Within evGW0 from r²SCAN, SbSiTe3 (R-3) is found to have a smallest direct gap from eigenvalue self-consistent GW0 of 1.36 eV. Experimentally, it has a band gap of 0.6 eV (powder, optical absorption edge).

Within evGW0 from r²SCAN, AsBa2MgP (Cmc21) is found to have a smallest direct gap from eigenvalue self-consistent GW0 of 1.85 eV.

Within evGW0 from r²SCAN, pyrite-type N2Si is found to have a smallest direct gap from eigenvalue self-consistent GW0 of 8.07 eV.

Within evGW0 from r²SCAN, CsY2F7 (Cmmm) is found to have a smallest direct gap from eigenvalue self-consistent GW0 of 11.46 eV.